Simulation summary

Task: estimate the vdW-DF-cx result for CuI (cuprous iodide) (No. 8).
Answer: atomic volume 26.6 Å^3/atom
Measurements on CuI (F-43m) find a volume of 27.74 Å³/atom (diffraction).

Task: estimate the r2SCAN result for RbLi3Br4 (Pmn21).
Answer: atomic volume 29.9 Å^3/atom

Task: estimate the r2SCAN result for V2CoB6 (P6/mmm).
Answer: magnetic moment per atom 0.00 μ_B/atom

Q: What does r2SCAN give for ZrN (zirconium(III) nitride) (No. 194) (nonmagnetic calculation)?
A: The ρ is 7.12 g/cc, the cohesion energy is 7.05 eV per atom and the D(EF) is 0.20 per eV per atom.
In experiments on ZrN (Fm-3m), the density is 7.32 g/cm³ (theoretical density). In experiments on ZrN (NaCl type, Fm-3m), the cohesive energy is 7.48 eV per atom.

Task: estimate the r2SCAN result for Co15 V2 Y2 (No. 166).
Answer: atomic volume 12.8 Å^3/atom

Q: What does an optimally tuned hybrid (PBE-based, with a spin-orbit correction) give for As1 O4 P1 (No. 62)?
A: The calculated Eg,dir − Eg,fund (OT hybrid functional) is 0.03 eV.

Q: What does r2SCAN give for Fe5 Li3 S8 (No. 81)?
A: The magnetic moment per atom is 0.19 μ_B/atom.

Q: What does r²SCAN+rVV10 give for Br4 In2 Zn1 (No. 4)?
A: The formation energy from the elements is -0.85 eV per atom.

Task: estimate the r²SCAN+U result for Cl6 Cr1 Pd1 (No. 146) (remark: the magnetic order is undecided).
Answer: maximum local magnetic moment 2.71 Bohr magnetons, saturation magnetisation μ_0M_s 0.12 T and energy of the lowest non-ferromagnetic order relative to the ferromagnetic state -18 meV per magnetic atom

Task: estimate the HSE06 result for PBr3 (phosphorus(III) bromide) (No. 62).
Answer: calculated band gap 4.06 eV

Task: estimate the PBE result for F7 Na1 Y2 (No. 36).
Answer: atomic volume 13.9 Å^3/atom

Q: What does PBE0 give for monoclinic trisodium hexafluoroaluminate?
A: The calculated band gap is 9.96 eV.

Q: What does r2SCAN give for Ca3AlAs3 (Pnma)?
A: The formation energy from the elements is -1.27 eV per atom.

Task: estimate the HSE06 result for demicheleite-(I) (BiSI) (Pnma).
Answer: calculated band gap 2.37 eV
Experiment gives it a band gap of 1.59 eV.

Task: estimate the r²SCAN+rVV10 result for Cs2 Se3 (No. 36).
Answer: calculated minimum vertical gap between the valence and conduction bands 1.11 eV

Q: What does r2SCAN give for Mg1 Pb5 (No. 87)?
A: The atomic volume is 31.2 Å^3/atom.

Task: estimate the the learned potential PET-MAD, at its own relaxed structure and not DFT's result for Bi4 Li1 Rh1 (No. 97).
Answer: MLIP-relaxed volume 23.87 Å^3/atom, MLIP formation energy (MLIP-relaxed structures) -0.116 eV per atom and ML-potential decomposition energy (negative if stable, all structures relaxed with the same potential) 150 meV per atom

Task: estimate the r2SCAN result for Nb1 Ni1 Pt1 (No. 102).
Answer: atomic volume 14.7 Å^3/atom

Task: estimate the HSE06 result for Bi1 Lu1 O1 (No. 129).
Answer: atomic volume 21.9 Å^3/atom

Q: What does r2SCAN give for Li1 Sb2 Tl1 Zn1 (No. 42)?
A: The ρ is 6.47 g/cc, the formation energy with respect to competing phases is 148 meV per atom, the cohesion energy is 2.18 eV per atom and the D(EF) is 0.16 per eV per atom.

Task: estimate the PBE result for B2 Co3 Nb1 (No. 181) (nonmagnetic calculation).
Answer: atomic volume 9.8 Å^3/atom

Q: What does r²SCAN+U give for Cr1 F5 Rb1 (No. 83)?
A: The ρ is 3.35 g/cc and the formation energy with respect to competing phases is 17 meV per atom.

Task: estimate the HSE06 result for TlBi3O4Br4 (Amm2).
Answer: calculated minimum vertical gap between the valence and conduction bands 2.20 eV and calculated band gap including spin-orbit coupling 1.85 eV

Q: What does r2SCAN give for C1 Si1 Ti2 (No. 194)?
A: The rigidity modulus is 128 GPa and the Young modulus is 308 GPa.